With r2SCAN, we obtain for SrAuH (space group P4/nmm) an atomic volume of 20.4 Å³ per atom.

Calculations on K2CoCuH6 (space group I4/mmm) with r2SCAN yield an atomic volume of 11.0 Å³ per atom.

Calculations on YRu2B2 (space group P6222) with r2SCAN yield an atomic volume of 14.4 Å³ per atom.

With r2SCAN+rVV10, we obtain for K2WP2 (space group Ibam) an atomic volume of 27.7 Å³ per atom.

Calculations on GeTe (space group Pmn21) with optB86b-vdW yield an atomic volume of 27.2 Å³ per atom. As measured, GeTe (Fm-3m) has a volume of 27.16 Å³/atom (diffraction).

With r2SCAN+rVV10, we obtain for K2HgTiO4 (space group Amm2) an atomic volume of 15.8 Å³ per atom.

With r2SCAN, we obtain for CaPO3F (space group C2/m) an atomic volume of 12.9 Å³ per atom.

Calculations on Nb2O5 (space group P1) with r2SCAN yield an atomic volume of 14.7 Å³ per atom. Experimentally, Nb2O5 (C2/c) has a volume of 11.91 Å³/atom (diffraction).

With r2SCAN+rVV10, we obtain for ZnGa4 (space group P4/mmm) an atomic volume of 18.2 Å³ per atom.

With r2SCAN, we obtain for WMn2B4 (space group Immm) an atomic volume of 8.5 Å³ per atom.

Calculations on PbLa2S4 (space group I-42d) with r2SCAN+rVV10 yield an atomic volume of 24.1 Å³ per atom.

With r2SCAN, we obtain for YRuH3 (space group Pm-3m) an atomic volume of 9.6 Å³ per atom.